1. Ba3Ti3O6(BO3)2 (P31m): r2SCANh mean atomic volume 12.8 Å³ per atom [observed: Ba3Ti3O6(BO3)2 (P-62m): volume 13.03 Å³/atom (diffraction)]
2. CaYB3O7 (Cmm2): DD-r2SCANH with spin-orbit coupling excess of the smallest direct bandgap over the fundamental bandgap at the DD-r2SCANH level 0.05 eV